Simulation summary

compound; symmetry; case; measured; theory; volume [Å³ per atom]
D022 NbPd3; I4/mmm; +1.2% biaxial strain in the (001) plane; unstrained NbPd3 (I4/mmm): volume 14.90 Å³/atom (diffraction); DFT (PBEsol); 15.1
NiCu5Al4; P3m1; -; -; SevenNet-l3i5 (machine-learned potential); 13.3
VNiSi; Pnma; -2.4% uniaxial strain along [001]; -; r2SCAN meta-GGA; 11.9
Co5Ni4; I4/mmm; -; -; SevenNet-l3i5 (machine-learned potential); 10.7
NiMn2NbO6; P1; -; -; CHGNet 0.3.0 (machine-learned potential); 11.4
Sc3In3SnSe8; R-3m; at 2 GPa; -; r2SCAN meta-GGA; 25.6
Cu2ZnSnS4; Pm; -; Cu2ZnSnS4 (I-4): volume 20.02 Å³/atom (293 K, diffraction); r2SCAN meta-GGA; 19.9
Mn2CoGe; P4/mmm; -; -; DFT (PBEsol); 11.6